DFT results

Formula  Symmetry  Theory  V/N [Å3/atom]  measured
Au3Zn  P-6m2, No. 187  HSE12s  17  Au3Zn (Cmce): volume 16.26 Å³/atom (diffraction)